According to SevenNet-0 (machine-learned potential), Ge3Sn3N8 in P-6 has a single-crystal elastic constant C44 of 42.06 GPa, a Poisson's ratio (Voigt–Reuss–Hill average) of 0.327, an empirically predicted hardness HV of 7.064 GPa, a longitudinal sound velocity vl (polycrystalline) of 5.767 km s⁻¹, a transverse elastic wave velocity in the polycrystal of 2.927 km s⁻¹ and an elastic Debye temperature θD of 396.9 K.
According to GGA-PBEsol, half-Heusler HfPtGe in F-43m has a single-crystal elastic constant C44 of 82.13 GPa, a Poisson's ratio (Voigt–Reuss–Hill average) of 0.324, a longitudinal sound velocity vl (polycrystalline) of 4.409 km s⁻¹, a transverse elastic wave velocity in the polycrystal of 2.251 km s⁻¹ and an elastic Debye temperature θD of 281.3 K.
According to GFN1-xTB (tight binding), In2PAs in P3m1 has a single-crystal elastic constant C44 of 14.98 GPa, a Poisson's ratio (Voigt–Reuss–Hill average) of 0.354, an empirically predicted hardness HV of 2.954 GPa, a longitudinal sound velocity vl (polycrystalline) of 4.117 km s⁻¹, a transverse elastic wave velocity in the polycrystal of 1.956 km s⁻¹ and an elastic Debye temperature θD of 217.7 K.
At the MACE-MPA-0 (machine-learned potential) level, ordered Ge₀.₂Si₀.₈C in P3m1, No. 156 shows a single-crystal elastic constant C44 of 122.3 GPa.
At the SevenNet-0 (machine-learned potential) level, YAlO₃ in R3m, No. 160 shows a single-crystal elastic constant C44 of 103.9 GPa, a Poisson's ratio (Voigt–Reuss–Hill average) of 0.321, a longitudinal sound velocity vl (polycrystalline) of 7.610 km s⁻¹, a transverse elastic wave velocity in the polycrystal of 3.905 km s⁻¹ and an elastic Debye temperature θD of 566.6 K. Experimentally, YAlO3 (Pnma) has a longitudinal speed of sound of 8.13 km/s (at room temperature, from the elastic moduli and density). Experimentally, YAlO3 (perovskite structure, Pnma) has a transverse speed of sound of 4.57 km/s (polycrystal).
According to r²SCAN, Rh in Fm3̄m, No. 225 has a single-crystal elastic constant C44 of 199.2 GPa. In experiments on Rh (Fm-3m), the C44 is 184 GPa (single crystal).
According to Stillinger-Weber (force field), wurtzite HgTe (at the lattice parameters of CdTe) has a single-crystal elastic constant C44 of 13.00 GPa, a Poisson's ratio (Voigt–Reuss–Hill average) of 0.343, a longitudinal sound velocity vl (polycrystalline) of 2.745 km s⁻¹, a transverse elastic wave velocity in the polycrystal of 1.341 km s⁻¹ and an elastic Debye temperature θD of 138.4 K. Experiment gives unstrained HgTe (F-43m) a Poisson's ratio of 0.344 (isotropic average of measured elastic constants), a longitudinal speed of sound of 2.76 km/s (298 K) and a Debye temperature of 141.5 K.
At the PET-OMat-S+D3(BJ) (machine-learned potential) level, In8Te2Se3S3 in P3m1 shows a single-crystal elastic constant C44 of 10.94 GPa.